DFT results

KIrTlH7 (Cm) was studied in DFT (r2SCAN), where its average volume per atom equals 14.5 A^3/atom.

Within DFT-PBE, CaFe2Si2 (I4/mmm) is found to have a crystal density of 4.49 g/cm3, a formation energy with respect to competing phases of 9 meV atom⁻¹, a crystal binding energy relative to isolated atoms of 4.62 eV per atom and a DOS at the Fermi level of 0.71 per eV per atom.

LiCrN2 (I-42d) was studied in DFT (r2SCAN), where its Js equals 0.27 T and its energy by which FM order is favored over the best competing order equals 74 meV per magnetic atom.

CaAuZn (Pnma) was studied in DFT (r2SCAN), where its incompressibility equals 67 GPa.

Ti2Ta4Ni2Si (I4/mcm) was studied in DFT (r2SCAN), where its shear modulus equals 84.2 GPa and its E equals 222 GPa.

Within DFT (r2SCAN), Zr3Ti3P2S4 (P3m1) (remark: the magnetic order is undecided) is found to have a largest site-resolved magnetic moment of 0.26 Bohr magnetons, a Js of 0.09 T, an absolute value of the spin polarization at EF of 68 % and an energy by which FM order is favored over the best competing order of -0.1 meV per magnetic atom.

Within DFT (r2SCAN), lithium tetrahydridoberyllate (I41/a) is found to have an average volume per atom of 10.3 A^3/atom. Experiment gives Li2BeH4 (P21/c) a volume of 8.76 Å³/atom (293 K, diffraction).

ReMnGe3 (Pnc2) was studied in DFT (r2SCAN), where its formation energy from the elements equals 0.05 eV per atom.

ordered CsI0.8Cl0.2 (R-3m) was studied in DFT-PBE, where its total magnetic moment per atom equals 0.00 Bohr magnetons per atom.

BaMnO2 (C2/c) was studied in r²SCAN+U, where its average volume per atom equals 17.2 A^3/atom.

Within DFT (r2SCAN), InVMoO7 (R-3) is found to have a calculated energy band gap of 3.00 eV.

thallium cadmium triiodide (Pnma) was studied in HSEsol, where its calculated energy band gap equals 2.83 eV.

Mn2NiBe3 (P63/mmc) (transition: Néel) was studied in PBE force theorem, mean field, where its mean-field T_N from force-theorem exchange parameters equals 1297 K.

Within r²SCAN+U+rVV10, V2O3F (Pca21) is found to have an average volume per atom of 10.8 A^3/atom.

Mn2O3(OH) (P21/m) was studied in r²SCAN+U, where its shear modulus equals 97 GPa and its E equals 238 GPa.

Within DFT (r2SCAN), V3Sn2Se2 (C2) is found to have an average volume per atom of 19.6 A^3/atom.

Within DFT (r2SCAN), PdPtSe2 (Pmmm) is found to have a formation energy from the elements of -0.37 eV per atom.

CsCuZn2Se3 (P2221) was studied in DFT (r2SCAN), where its average volume per atom equals 25.6 A^3/atom.

BaPbF4 (P4/nmm) was studied in HSE06+D3, where its calculated direct band gap equals 5.30 eV, its crystal density equals 6.75 g/cm3 and its formation energy with respect to competing phases equals 47 meV atom⁻¹.

lithium tungsten oxide(IV) was studied in an optimally tuned hybrid (PBE-based, with a spin-orbit correction), where its calculated optimally tuned hybrid-functional separation between the lowest direct gap and the fundamental gap equals 0.11 eV.

ellisite (Tl3AsS3) was studied in rev-vdW-DF2, where its crystal density equals 6.90 g/cm3 and its formation energy with respect to competing phases equals -21 meV atom⁻¹. As measured, it has a density of 7.04 g/cm³ (ellisite, X-ray density, X-ray diffraction).

PdTi2O6 (P-31m) was studied in r²SCAN+rVV10, where its crystal density equals 4.77 g/cm3, its formation energy with respect to competing phases equals 189 meV atom⁻¹ and its crystal binding energy relative to isolated atoms equals 5.72 eV per atom.

Within r²SCANh, caesium tellurite (P63cm) is found to have a calculated energy band gap of 4.35 eV.

Within hybrid DFT (HSE06), CuSe2Cl (P21/c) is found to have a calculated energy band gap of 1.54 eV. As measured, CuSe2Cl (P21/c) has an optical gap of 1.6 eV (single crystal, 298 K, spectral reflectance).

Within DFT-PBE, CsCr2Cl6 (Fd-3m) is found to have a total magnetic moment per atom of 0.78 Bohr magnetons per atom.

Ca2La2GaBr5 (C2/m) was studied in rev-vdW-DF2, where its crystal density equals 4.18 g/cm3, its formation energy with respect to competing phases equals 85 meV atom⁻¹ and its DOS at the Fermi level equals 0.07 per eV per atom.

Within r²SCAN+rVV10, caesium bismuth bromide (P-3m1) is found to have an average volume per atom of 37.8 A^3/atom. As measured, Cs3Bi2Br9 (P-3m1) has a volume of 38.79 Å³/atom (diffraction).

Within DFT-PBE, CsNdMgTe3 (Cmcm) (remark: 4f moments left out) is found to have a total magnetic moment per atom of 0.00 Bohr magnetons per atom.

Within DFT-PBEsol, Pd2PbSn3 (Fmm2) is found to have a total magnetic moment per atom of 0.00 Bohr magnetons per atom.

Ba4TiSnO8 (Cmmm) was studied in DFT (r2SCAN), where its total magnetic moment per atom equals 0.00 Bohr magnetons per atom.

Mg2MnH7 (Imm2) was studied in DFT-PBEsol, where its average volume per atom equals 7.1 A^3/atom.

Within DFT (r2SCAN), double perovskite LiBa2ReO6 (Fm-3m) is found to have an optical dielectric constant calculated with r2SCAN of 4.30.